With PBEsol+D3(BJ), we obtain for rhombohedral InAl4N2P3 in R3m (remark: doubtful: it includes the strain energy of another functional's geometry) a formation energy of -0.49 eV per atom.
With GGA-PBEsol, we obtain for cubic AgPtSb in F-43m a density of states within about 0.2 eV of the Fermi level of 0.494 states/eV per atom, a mean Fermi velocity of 8.113 10⁵ m/s, a Drude plasma energy (mean over directions) of 6.646 eV and a resistivity times mean free path, ρλ (mean over directions) of 9.573 10⁻¹⁶ Ω m².
Calculations on AgSeO4 in P-1 (on the lattice of AgSO4) with GGA-PBEsol yield a computed band gap of 0.00 eV.
Calculations on orthorhombic Ba3GeO in Imma with HSE yield a computed band gap of 0.31 eV. When Ba3GeO (Pnma) is measured, the optical gap is 0.58 eV (at an unstated temperature, by diffuse reflectance, on a polycrystal).
Calculations on SnCdSe2 in P63mc with r2SCAN+rVV10 yield a volume of 29.1 Å³ per atom.
Calculations on rhombohedral CdNiC2O6 in R-3 (+2% (0001) biaxial strain) with GGA-PBEsol yield a lowest optical phonon at the zone centre (negative if imaginary) of 134.1 cm⁻¹.
Calculations on triclinic LaNiO4 in P-1 (ε_[001] = -2%, uniaxial) with HISS (remark: doubtful) yield a computed band gap of 3.23 eV.
With r²SCAN, we obtain for monoclinic Ag5Sn in C2 (-3% biaxial strain in (100), no Poisson relaxation) a density of states within about 0.2 eV of the Fermi level of 0.262 states/eV per atom, an energy relative to the unstrained cell of 23.12 meV/atom and a mean in-plane stress, positive in tension of -7.402 GPa.
With SevenNet-l3i5 (machine-learned potential), we obtain for trigonal LaScCN2O2 in P3m1 a lowest optical phonon at the zone centre (negative if imaginary) of 96.43 cm⁻¹.
With GGA-PBEsol, we obtain for galena (PbS) in Fm-3m (+2% biaxial strain in the (111) plane) a computed band gap of 0.00 eV. Experimentally, unstrained PbS (cubic, Fm-3m) has a band gap of 0.41 eV (298 K).
Calculations on rhombohedral MgBiO3 in R-3 (-2% (10-10) biaxial strain) with HISS yield a volume of 12.8 Å³ per atom.
With r²SCAN, we obtain for tetragonal Zn3SnSeTe3 in P4/mmm a density of 6.495 g/cm³, a mean distance to the nearest neighbour of 2.707 Å, a lattice constant a of 4.145 Å, a lattice constant c of 11.56 Å and a mean distance from the Zn site to its 6 nearest neighbours of 2.898 Å.
Calculations on tetragonal Ti2HfNbC4 in P4mm with HSE yield a volume of 10.9 Å³ per atom.
Calculations on orthorhombic Pt2Cu3Ag3 in Fmmm with PET-OMAD-S (machine-learned potential) yield an elastic Debye temperature of 271.5 K.
Calculations on spinel ZnGa2O4 in Fd-3m (at 1.5 GPa) with GFN1-xTB (tight binding) yield a volume of 11.5 Å³ per atom.
Calculations on trigonal Y2Pt3PdZn2 in P3m1 with TPSS yield a density of states within about 0.2 eV of the Fermi level of 0.394 states/eV per atom.
With vdW-DF-cx, we obtain for Ta2Cu2In in I4/mmm a density of states within about 0.2 eV of the Fermi level of 0.942 states/eV per atom.
With GGA-PBEsol, we obtain for tetragonal Li2Pd3Zn in P4/mmm an elastic constant C33 of 149.3 GPa, an elastic constant C44 of 59.67 GPa, a Poisson's ratio (Hill average) of 0.301, a longitudinal speed of sound in a polycrystal of 4.470 km/s, a transverse speed of sound in a polycrystal of 2.385 km/s and an elastic Debye temperature of 337.1 K.
Calculations on tetragonal LuInN2 in I4_1/amd with GGA-PBEsol yield a bulk modulus of 179 GPa.
With r2SCAN+SOC, we obtain for tetragonal VW2 in I4/mmm a volume of 14.9 Å³ per atom.
With r²SCAN, we obtain for trigonal SrRhO6I in P312 a lowest optical phonon at the zone centre (negative if imaginary) of 128.7 cm⁻¹.
With DD-r2SCANH, we obtain for monoclinic Y2H2SeS3 in Pm (ε_[010] = +1.5%, uniaxial) a computed band gap of 3.67 eV.
Calculations on tetragonal MgInBr2Cl in P4/mmm (uniaxially strained by +3% along [110], zero transverse strain) with LDA (remark: without LO-TO splitting) yield a highest zone-center phonon frequency of 366 cm⁻¹.
With r2SCAN+SOC, we obtain for BaZn2InSn in I-4m2 a formation energy of -0.43 eV per atom.
With r2SCAN+D3(BJ), we obtain for hexagonal AlS in P6_3/mmc (at 3 GPa) a lowest optical phonon at the zone centre (negative if imaginary) of 43.85 cm⁻¹.
With PET-OMat-S (machine-learned potential), we obtain for BaNi2SbAs in I4mm (remark: without LO-TO splitting) a highest zone-center phonon frequency of 225 cm⁻¹.
Calculations on monoclinic Ba2InAl3 in Cm with GGA-PBEsol yield a longitudinal speed of sound in a polycrystal of 4.103 km/s, a transverse speed of sound in a polycrystal of 2.557 km/s and an elastic Debye temperature of 278.6 K.
With r²SCAN, we obtain for trigonal LaAu2InO4 in P-3m1 (remark: without LO-TO splitting) a highest zone-center phonon frequency of 662 cm⁻¹.
With r²SCAN, we obtain for InHfZn in I4mm a density of 10.29 g/cm³, a mean distance to the nearest neighbour of 2.867 Å, a lattice constant a of 3.150 Å, a lattice constant c of 11.67 Å and a mean distance from the In site to its 12 nearest neighbours of 3.059 Å.
Calculations on monoclinic Cs2AuCuSe2 in C2/m with r2SCAN+D3(BJ)-ATM (remark: doubtful) yield a hole mass (harmonic mean over directions) of 0.448 m_e.
Calculations on monoclinic Ba2CaGeTe4 in P2/m with GGA-PBEsol yield a hole mass (harmonic mean over directions) of 0.419 m_e, a shear modulus (Hill average) of 21.44 GPa, a Young's modulus (Hill average) of 54.22 GPa, a Poisson's ratio (Hill average) of 0.265 and a longitudinal speed of sound in a polycrystal of 3.540 km/s.
Calculations on tetragonal Rb2AgNbO4 in I-42m with r²SCAN yield a computed band gap of 2.15 eV.